Formula & Symmetry & System & Functional & Result & observed \\
\hline
Zn3CdTe4 & P1 & mercury on the cadmium site (Hg_{Cd}), on 1 of 4 sublattice sites & DFT (r2SCAN) & length of lattice vector a 4.390 Å; b lattice parameter 7.623 Å; lattice constant c 7.636 Å; ⟨d⟩ from the doped site to its 4 NNs 2.813 Å; per-atom volume change ΔV/V0 0.015 % & - \\
AgZr2 & I4/mmm & - & DFT (PBEsol) & length of lattice vector a 3.215 Å; lattice constant c 11.90 Å & a = 3.246, c = 12.004 Å (X-ray powder diffraction) \\